{"formula": "HgSe", "sg": "Cmc21", "xc": "PBE0", "volume [Å3/atom]": 29, "experimental value": "HgSe (F-43m): volume = 28.15 Å³/atom (diffraction)"}
{"formula": "SrZn2F6", "sg": "P-31m", "xc": "DFT-PBEsol", "remark": "doubtful", "directionally averaged hole effective mass (harmonic mean) [m_e]": 4.893}
{"formula": "NiO10Se2V2", "sg": "P-1", "xc": "DFT-PBEsol", "lattice parameter along the a axis [Å]": 4.828, "cell length b [Å]": 6.276, "unit-cell edge length c [Å]": 6.410}
{"formula": "B20Na3", "sg": "P2/m", "case": "substitutional F impurity at the B site (site 2 of 6), 1-in-40 replacement", "xc": "DFT-PBEsol", "substitutional energy [eV]": 0.6}
{"formula": "Cd3Hg2Te5", "sg": "Cm", "xc": "DFT-HSE06", "lattice parameter along the a axis [Å]": 8.037, "cell length b [Å]": 23.20, "unit-cell edge length c [Å]": 4.649}
{"formula": "BaH2SSr", "sg": "C2/m", "xc": "SOGGA11-X", "calculated Eg [eV]": 4.6}
{"formula": "AgMo5", "sg": "C2/m", "xc": "DFT-HSE06", "calculated Eg [eV]": 0.0}
{"formula": "Cs2Cu3F12Hf", "sg": "R-3m", "case": "neutral Cu self-interstitial, cell size N_atoms = 36", "xc": "DFT-PBEsol", "remark": "not the ground state", "calculated widest gap in the density of states around EF [eV]": 1.623, "calculated ε(lowest unoccupied) − ε(highest occupied) [eV]": 0.000}
{"formula": "EuHg (110)", "sg": "Pm-3m", "case": "13.4 Å thick layer", "xc": "DFT-PBEsol", "net spin moment [μB per atom]": 3.5}
{"formula": "Ga3NiSr (100)", "sg": "I4mm", "case": "10.7 Å thick layer", "xc": "r2SCAN+rVV10", "surface energy per unit area [J m⁻²]": 1.2}
{"formula": "GeSi7", "sg": "C2/m", "case": "substitutional P impurity at the Ge site, 1-in-6 replacement", "xc": "r2SCAN+rVV10+SOC", "remark": "doubtful: it includes the strain energy of another functional's geometry", "substitutional energy [eV]": 0.3}
{"formula": "Ga3Ge2La3Pd (10-10)", "sg": "P-62m", "case": "18.8 Å thick layer", "xc": "r2SCAN+SOC", "workfunction [eV]": 2.5}
{"formula": "Ba3In2O6", "sg": "I4/mmm", "xc": "PBE0", "calculated widest gap in the density of states around EF [eV]": 2.853, "calculated ε(lowest unoccupied) − ε(highest occupied) [eV]": 2.853, "experimental value": "band gap = 2.8 eV (tetragonal, powder)"}
{"formula": "Ga2Y9Zn", "sg": "Cmmm", "xc": "DFT-r2SCAN", "ΔHf [eV per atom]": -0.3}
{"formula": "Hf2NiPtSi2 (11-20)", "sg": "R3m", "case": "4.2 Å thick layer", "xc": "DFT (LDA)", "ionisation energy [eV]": 4.2}
{"formula": "BaCrCuTe3 (010)", "sg": "P21/m", "case": "6.3 Å thick layer", "xc": "PBEsol+DMFT", "maximum dynamically screened moment of a d shell in the paramagnetic state [Bohr magnetons]": 4.112, "largest equal-time local magnetic moment of any d shell [Bohr magnetons]": 4.230}
{"formula": "AuCaGa (110)", "sg": "C2/m", "case": "7.8 Å thick layer", "xc": "DFT-PBEsol", "electronic density of states near the Fermi level (within about 0.2 eV) [states/eV per atom]": 0.709}
{"formula": "BaIrO5", "sg": "P-1", "case": "Ni substituting for Ir, 1 in 4", "xc": "DFT-r2SCAN", "remark": "doubtful: the cells may be in different spin or electronic states, so their differences needn't come from the stated change", "electronic density of states near the Fermi level (within about 0.4 eV) [states/eV per atom]": 0.352}
{"formula": "Ba5SSe3Te", "sg": "Imm2", "xc": "DFT (LDA)", "remark": "doubtful: it includes the strain energy of another functional's geometry", "energy of mixing ΔE_mix (reference states: Ba5Se4Te and Ba5S4Te, both in space group Immm) [meV per atom]": 4.715}
{"formula": "CdS4Te2Zn5", "sg": "P3m1", "case": "substitutional Se impurity at the Te site (site 1 of 2), 1-in-8 replacement", "xc": "DSH", "calculated widest gap in the density of states around EF [eV]": 1.632, "calculated ε(lowest unoccupied) − ε(highest occupied) [eV]": 1.632}
{"formula": "CoAl5", "sg": "I4/mcm", "case": "neutral Co interstitial, 24-atom cell", "xc": "DFT-r2SCAN", "electronic density of states near the Fermi level (within about 0.4 eV) [states/eV per atom]": 0.328}
{"formula": "Ge3Si", "sg": "P3m1", "case": "substitutional Bi impurity at the Si site (site 1 of 4), 1-in-12 replacement", "xc": "MACE-MPA-0 (machine-learned potential)", "substitutional energy [eV]": 0.9}
{"formula": "AsBiHg (11-20)", "sg": "P3m1", "case": "10.2 Å thick layer", "xc": "DFT (LDA)", "electron affinity (EA) [eV]": 4.2}
{"formula": "NbNiTa (100)", "sg": "Fddd", "case": "5.0 Å thick layer", "xc": "SG4", "workfunction [eV]": 4.2}
{"formula": "HfScTe4", "sg": "P2/m", "xc": "GAM", "electronic density of states near the Fermi level (within about 0.4 eV) [states/eV per atom]": 0.406}
{"formula": "MgPb3S2Se2 (10-10)", "sg": "R-3m", "case": "3.6 Å thick layer", "xc": "AM05", "calculated lowest direct band-gap energy E_dir [eV]": 0.264}
{"formula": "Nb3ReSe8", "sg": "Cm", "case": "sheet, 2 layers", "xc": "DFT-r2SCAN", "electronic density of states near the Fermi level (within about 0.2 eV) [states/eV per atom]": 0.219, "spin polarization ratio near the Fermi energy [%]": -61.54, "largest on-site spin moment [Bohr magnetons]": 0.585}
{"formula": "CsCuBr3", "sg": "I4/mmm", "case": "(100) surface, 11.0 Å film", "xc": "DFT (LDA)", "surface energy per unit area [J m⁻²]": 0.3}
{"formula": "MgZrNi2", "sg": "Fm-3m", "case": "(110) surface, 6.6 Å film", "xc": "BEEF-vdW", "electronic density of states near the Fermi level (within about 0.2 eV) [states/eV per atom]": 0.751}
{"formula": "CdO3Sr2 (11-20)", "sg": "P-3m1", "case": "10.6 Å thick layer", "xc": "DFT-PBEsol", "electron affinity (EA) [eV]": 2.2}
{"formula": "AlB3N3As", "sg": "Pm", "case": "neutral N vacancy (site 1 of 3), 32-atom cell", "xc": "DFT-PBEsol", "electronic density of states near the Fermi level (within about 0.4 eV) [states/eV per atom]": 0.133}
{"formula": "Mo4Nb3W", "sg": "P4/mmm", "case": "substitutional Ta impurity at the Mo site (8-fold site), with 6.25% tantalum", "xc": "HSE12s", "electronic density of states near the Fermi level (within about 0.4 eV) [states/eV per atom]": 0.513}